First-principles data

N on O's site in amorphous In-Ga-Zn oxide (In:Ga:Zn = 3:1:1) (mean over sites) was studied in DD-PBE0 (remark: a learned potential made the glass; not checked against measurements, and a related check on crystals missed), where its reaction energy for filling the oxygen vacancy with ½N2 (charge state 0 → -1, Fermi level at the CBM, negative if favorable) equals 0.44 eV.

one Sn atom on free-standing monolayer 1T-ZrS2 with one S vacancy in the upper face (where it lands from above) was studied in r²SCAN+rVV10 (remark: the spin state depends on the k-mesh), where its Hirshfeld moment on Sn equals 0.01 Bohr magnetons and its M_tot equals 2 Bohr magnetons.

cleavage of the CoCl(AsH3)–Cl bond in gas-phase CoCl2(AsH3) was studied in PBE0-D3(BJ)//ωB97X-D3(BJ) (remark: not checked against measurements), where its energy required to break the bond at T = 0 K equals 3.60 eV.

Within HSE06 ΔSCF on r²SCAN geometries, fluorine at the carbon position (F_C) in 4H-CSi (4H polytype, charge +3, on the C site with 4 Si at 1.88 to 1.90 Å, atom: F with 4 Si at 1.88 to 2.33 Å, part of the defect) (remark: such values missed their lab check, which had only other elements) is found to have a F 1s core-level binding energy shift relative to substitutional F on the C site in charge state +1 of 0.87 eV.

The reaction O-[C5H13O2Si]* + MoO2Cl2 → O-MoO2Cl* + [C5H13O2Si]Cl at a full inhibitor layer of trimethoxy(propyl)silane (bound by Si(nPr)(OMe)3 + H* → SiC5H13O2* + CH4O; 1.8 per nm²) on TiN(111) with a full monolayer of O at the next-layer N lattice sites and 1/3 ML H bonded to O (1.62 nm² cell) was studied in rev-vdW-DF2//r²SCAN+rVV10 (remark: not checked against measurements; a surface atom is drawn up, over an unknown barrier; from a constrained structure, not a true saddle; other bonds change too), where its ETS relative to the separated reactants equals 0.43 eV.

Within ωB97M-V//ωB97X-D3(BJ), the gas-phase dissociation Ru(C6H6)(cod) → Ru(cod) + C6H6 (cod: 1,5-cyclooctadiene) (remark: not checked against measurements) is found to have an energy required to break the bond at T = 0 K of 2.50 eV.

a 3-layer stack of InSe in AbbA BccB CbbC stacking (sites lettered from the bottom, anions in capitals) was studied in optB86b-vdW (remark: not checked against measurements), where its interlayer spacing between layers 1 and 2 from the bottom (nearest atomic planes) equals 3.012 Å and its interlayer spacing between layers 2 and 3 from the bottom (nearest atomic planes) equals 3.075 Å.

Within HSE06-D3(BJ)//r²SCAN+rVV10, the reaction PH3(g) → PH2* + H* (dissociative adsorption; PH2 goes to the Ge atom and H to the Sn atom) at neighbouring atoms of two dimers in one row (bare Ge and bare Sn) on 2×1 reconstruction of the clean Ge(001) surface (2.56 nm² cell) (remark: not checked against measurements) is found to have a ΔE_ads before reaction (negative if bound) of -1.12 eV and a reaction energy relative to the separated reactants of -0.98 eV.

Within r²SCAN on HSE06 geometries, interstitial H next to interstitial O in HfZrO4 (Pc) (polar orthorhombic phase, Hf and Zr in alternate (001) planes, charge 0, spin 1/2, about C1 symmetry, nucleus: Zr with 8 O at 2.08 to 2.25 Å, 2.23 Å from the atom with the most spin) (remark: this charge is never the stable one; the isotropic part lacks core polarization; in a test radical the isotropic part was over 25% off the all-electron value) is found to have a ⁹¹Zr dipolar hyperfine term T (A∥ = a_iso + 2T) of 0.82 MHz.

Experimentally, LuNi2Sn (Fm-3m) has a = 6.345 Å (diffraction). Within RPBE, full-Heusler LuNi2Sn is found to have a lattice parameter a of 6.475 Å.

Within LAK on r²SCAN geometries, heavily phosphorus-doped 3C-SiC (F-43m, doping concentration 1.5×10²¹ cm⁻³, 3.12% C-site substitution) (periodic array of neutral dopants, at the undoped r2SCAN lattice, no spin-orbit coupling) (remark: not checked against measurements) is found to have a ΔE_VBM (doped minus undoped, host cores aligned) of -0.008 eV, an unfolded spectral weight of the valence band maximum of 97 %, a P share of the VB edge of 4.4 %, a doping-induced conduction band edge shift (aligned at the host cores) of -0.156 eV, a spectral weight retained by the conduction band edge of 99 % and an atom-projected weight of P at the conduction band edge EC of 3.2 %.

Tm-doped monoclinic Hf0.5Zr0.5O2 (P21/c) with Tm on 18.8% of cation sites and charge-compensating vacancies on 4.69% of O sites (stress-free, one quasi-random Hf13Zr13Tm6O61 cell) was studied in r²SCAN+rVV10 (remark: not checked against measurements), where its shortest lattice parameter of the pseudocubic cell equals 5.177 Å, its middle pseudocubic lattice parameter equals 5.210 Å and its long-axis lattice parameter of the pseudocubic cell equals 5.320 Å.